Task: estimate the AM05 result for Rb2AgZrOF5 (I4mm).
Answer: harmonic mean of the directional hole effective masses 1.657 m_0

Task: estimate the MACE-MPA-0 (machine-learned potential) result for tetragonal BaCuIn₃ (I4̄m2).
Answer: cell volume per atom 27.7 Å3/atom

Q: What does PBEsol give for monoclinic Cs₅RbCl₂Br₄ (C2/m)?
A: The isotropic aggregate VS is 1.302 km/s and the Debye temperature from elastic wave velocities is 122.9 K.

Q: What does LDA give for rhombohedral CsCu₂BiCl₆ (R3̄) (P = 0.5 GPa)?
A: The cell volume per atom is 29.9 Å3/atom.

Task: estimate the GAM result for MgZnAl (F-43m).
Answer: formation energy 0.58 eV/atom

Task: estimate the PBEsol result for PtTe2 (P-3m1) (+0.5% uniaxial strain along [11-20]).
Answer: cell volume per atom 24.3 Å3/atom
Measurements on unstrained PtTe2 (P-3m1) find a volume of 24.43 Å³/atom (diffraction).

Task: estimate the PBEsol result for tetragonal BaAuGa₂Al (I4̄m2).
Answer: elastic stiffness constant C33 97.36 GPa, elastic stiffness constant C44 29.06 GPa, Hill-averaged Poisson ratio 0.303, isotropic aggregate VP 3.684 km/s, isotropic aggregate VS 1.960 km/s and Debye temperature from elastic wave velocities 233.6 K

Q: What does PBEsol give for cubic Ra₂LuBiO₆ (Fm3̄m) (remark: doubtful)?
A: The harmonic mean of the directional hole effective masses is 1.060 m_0.